{"compound": "ThCr2Si2-type Ir2LaSi2 (103) surface", "system": "Ir-terminated, with Si beneath", "method": "r2SCAN meta-GGA", "tensile surface stress averaged over directions [N/m]": -0.4}
{"compound": "holmium orthoferrite (HoFeO3)", "system": "(001) facet, terminated by 2 O, with O beneath", "method": "r2SCAN+U", "remark": "4f levels left out", "tensile surface stress averaged over directions [N/m]": 2.3}
{"compound": "clinoenstatite (magnesium metasilicate)", "system": "native Mg interstitial (Mg(i))", "method": "HSE06 hybrid DFT", "remark": "further charges may be stable", "transition level above valence band (+2/0) [eV]": 5.21, "transition level below conduction band (+2/0) [eV]": 1.52}
{"compound": "TiGeSi", "space_group": "Fdd2", "system": "(001) surface, ending in Si over Ti", "method": "r2SCAN meta-GGA", "work function [eV]": 4.67}
{"compound": "Ba2Nd2Cu2Ti2O11", "space_group": "P4/mmm", "system": "(112) surface, ending in Cu over O (out of TiO2), half a plane of Ba2O2, 2 O, TiO (out of TiO2) and Nd2O", "method": "r2SCAN meta-GGA", "remark": "4f moments left out", "moment within spheres of topmost atoms (Cu) [μB]": 0.20}
{"compound": "tetragonal lanthanum molybdenum oxide (La2MoO6)", "space_group": "I41/acd, #142", "system": "Pm on the La site (Pm(La))", "method": "r2SCAN with HSE06 band edges", "remark": "further charges may be stable; 4f levels left out", "transition level above valence band (+2/0) [eV]": 0.64, "transition level below conduction band (+2/0) [eV]": 3.36}
{"compound": "zinc-blende aluminium arsenide", "system": "migration of the Zn interstitial, +2 charge state", "method": "r2SCAN meta-GGA", "migration barrier (in all three dimensions) [eV]": 0.59}
{"compound": "NiTa3S6", "space_group": "P6322", "system": "(10-11) surface, ending in S over Ta, S, S, Ta, S, S, Ta, S and Ni and, on the other side, ending in S over Ta, S, S, Ta, S and Ni", "method": "r2SCAN meta-GGA", "mean surface energy [J/m²]": 1.34, "mean tensile surface stress averaged over directions [N/m]": 0.3}
{"compound": "MnSeO4·5H2O", "space_group": "P-1", "system": "(011) surface, ending in O (out of OH) over half a plane of H, H (out of OH) and H", "method": "r2SCAN+U+rVV10", "outer atoms move out from slab middle (O) [Å]": -0.14}
{"compound": "orthorhombic nickel tin telluride (NiSnTe)", "space_group": "Pmn21, #31", "system": "(010) facet, Te-terminated, with Ni beneath", "method": "r2SCAN meta-GGA", "outer atoms move out from slab middle (Te) [Å]": 0.07}
{"compound": "SnSe0.5S0.5", "space_group": "Pnma, #62", "system": "chemically disordered alloy", "method": "HSE06 hybrid DFT", "calculated band gap with spin-orbit coupling [eV]": 1.10, "calculated least direct gap [eV]": 1.37, "calculated gap bowing [eV]": -0.03}
{"compound": "A-site-ordered perovskite Fe4Cu3LaO12", "method": "r2SCAN+U", "volume [Å³/atom]": 10.2, "experiment": "volume = 10.21 Å³/atom (100 K, diffraction)"}
{"compound": "beta-gallium sesquioxide", "system": "H–vacancy defect pair (H(i)–V(Ga))", "method": "HSE06 hybrid DFT", "remark": "v_Ga–H_i(+2) can rearrange into a lower defect; the host may rearrange around v_Ga–H_i(+2); the host may rearrange around v_Ga–H_i(+1); v_Ga–H_i can rearrange into a lower defect", "transition level above valence band (+2/+1) [eV]": 0.95, "transition level below conduction band (+2/+1) [eV]": 3.23}
{"compound": "rhombohedral LiO8 (02-21) surface", "space_group": "R-3m, #166", "system": "terminated by O (out of 4 O), with O (out of 4 O) and Li beneath", "method": "r2SCAN meta-GGA", "work function [eV]": 4.81}
{"compound": "triclinic Ti2O9P2", "space_group": "P-1, #2", "system": "Nb on the Ti site (Nb(Ti)), 2i Wyckoff site with reduced coordinates (0.28, 0.77, 0.15)", "method": "r2SCAN with HSE06 band edges", "remark": "further charges may be stable", "emission width at 300 K (hole capture at charge 0) [eV]": 0.63}
{"compound": "Sr3SnAs4", "space_group": "Pnma", "system": "C on As's site, site 8d at 0.13 0.53 0.96, in the growth that favours it most", "method": "r2SCAN+rVV10 with HSE06 band edges", "formation energy with Fermi level at valence band top (charge +3) [eV]": 3.29, "formation energy with Fermi level at valence band top (charge +1) [eV]": 3.26, "formation energy with Fermi level at valence band top (charge 0) [eV]": 3.52, "formation energy with Fermi level at valence band top (charge -1) [eV]": 3.82}